K4Ag2SbBi (Amm2) / PET-OMAD-S (machine-learned potential) / bulk modulus: 17 GPa
Ag2In5Sn (Cm) / GGA-PBEsol / bulk modulus: 49 GPa
Fe2CuAl2Ga (I4/mmm) / SevenNet-0 (machine-learned potential) / bulk modulus: 134 GPa
IrCo2 (P-6m2) / GGA-PBEsol (remark: not the ground state) / bulk modulus: 261 GPa
W2S3Se (P2/m) / MACE-MPA-0+D3(BJ) (machine-learned potential) / bulk modulus: 65 GPa
Mg3Te2Se (Immm) / vdW-DF-cx / bulk modulus: 54 GPa
Mn4FePtNi4 (P4/m) / PET-OMat-S (machine-learned potential) / bulk modulus: 162 GPa
CaIrCoSi2 (I-4m2) / PET-OMat-S (machine-learned potential) / bulk modulus: 127 GPa
Ni2Al (Pnma) / GGA-PBEsol / bulk modulus: 190 GPa
Mg2ZnHgSe4 (Cm) / r²SCAN / bulk modulus: 53 GPa
TiRu4Si2Ge (Pmmm) / MACE-MPA-0 (machine-learned potential) / bulk modulus: 274 GPa
BaCuO2 (P3121) / GGA-PBEsol / bulk modulus: 84 GPa [observed: BaCuO2 (Im-3m): bulk modulus 114 GPa]
Ga2Al2P3As (Cmm2) / r²SCAN / bulk modulus: 86 GPa
Cs2RbTcO4 (I-42m) / SG4 / bulk modulus: 24 GPa
NiPt3Si8 (Pm-3m) / r²SCAN / bulk modulus: 160 GPa
Hg6TeS5 (P1) / PET-OMAD-S+D3(BJ) (machine-learned potential) / bulk modulus: 37 GPa
Y2Fe3Si (P63/mmc) / r²SCAN (remark: doubtful) / bulk modulus: 95 GPa
La2Pd6P (R-3m) / MACE-MPA-0 (machine-learned potential) / bulk modulus: 113 GPa
RbK2OCl (P4/mbm) / r²SCAN / bulk modulus: 21 GPa
Ag2InGaSeTe3 (P1) / r²SCAN / bulk modulus: 46 GPa
Rh4Ni (Immm) / PET-OMat-S (machine-learned potential) / bulk modulus: 235 GPa
Cu3GaAl2Se6 (C2) / GGA-PBEsol / bulk modulus: 73 GPa
reidite (ZrSiO4) (I41/a) / GGA-PBEsol / bulk modulus: 244 GPa [observed: ZrSiO4 (I41/amd): bulk modulus 224.5 GPa (single crystal, isothermal)]
TiCoAl (P63/mmc) / GGA-PBEsol / bulk modulus: 163 GPa
Ag2Al2S2TeSe (P1) / GGA-PBEsol / bulk modulus: 62 GPa
MnRhCoGe (F-43m) / GGA-PBEsol / bulk modulus: 219 GPa
TaNb (R-3m) / HSE / bulk modulus: 200 GPa
Zr4Rh4Sb3As (P-43m) / r²SCAN / bulk modulus: 151 GPa
LaAgSeTe (P21/c) / PET-OMat-S (machine-learned potential) / bulk modulus: 47 GPa
Hf2SeTe3 (P-3m1) / r2SCAN+D3(BJ) / bulk modulus: 27 GPa
Mg2B (P-3m1) / GGA-PBEsol / bulk modulus: 66 GPa
Ag5Al2 (R-3m) / EAM (force field) / bulk modulus: 102 GPa